First-principles data

Q: What does LDA give for tetragonal TiFeNiPt (space group P4/mmm, no. 123) (remark: the magnetic order is undecided)?
A: The net moment is 0.29 μB per atom.

Task: estimate the r2SCAN+rVV10 result for Mn2Zn2As2Te (space group I-4m2).
Answer: net moment 0.00 μB per atom

Task: estimate the r2SCAN result for tetragonal KLaFe2O6 (space group P4/mmm, no. 123).
Answer: net moment 0.00 μB per atom

Task: estimate the r2SCAN result for Mg3Fe2H14 (space group P-4).
Answer: net moment 0.00 μB per atom

Task: estimate the PBEsol result for CsCl-type CsI.
Answer: net moment 0.00 μB per atom

Task: estimate the r2SCAN result for hexagonal AlNb3O6 (space group P6322, no. 182).
Answer: net moment 0.00 μB per atom

Q: What does r2SCAN give for cubic GdHgIn6 (space group Fm-3m, no. 225)?
A: The net moment is 0.00 μB per atom.

Q: What does r2SCAN+rVV10 give for orthorhombic Be3O2F2 (space group Cmc21, no. 36)?
A: The net moment is 0.00 μB per atom.

Q: What does r2SCAN+rVV10 give for La6CNI3 (space group C2)?
A: The net moment is 0.00 μB per atom.

Q: What does PBE give for spinel CdIn2S4?
A: The net moment is 0.00 μB per atom.

Q: What does r2SCAN give for Cu2Be7Te8 (space group P-4m2)?
A: The net moment is 0.00 μB per atom.

Q: What does r2SCAN give for orthorhombic MnCoGe (space group Ima2, no. 46)?
A: The net moment is 1.45 μB per atom.
In the lab, MnCoGe (orthorhombic TiNiSi-type, Pnma) shows a saturation moment per atom of 1.287 μB (literature measurement).

Task: estimate the r2SCAN+rVV10 result for hexagonal TlInS2 (space group P-6m2, no. 187).
Answer: net moment 0.00 μB per atom

Q: What does HSEsol give for tetragonal NaAu2P (space group P4/nmm, no. 129)?
A: The net moment is 0.00 μB per atom.

Q: What does r2SCAN give for FeRu (space group Pm-3m)?
A: The net moment is 0.00 μB per atom.

Task: estimate the r2SCAN result for triclinic CsCO2N4 (space group P-1, no. 2).
Answer: net moment 0.00 μB per atom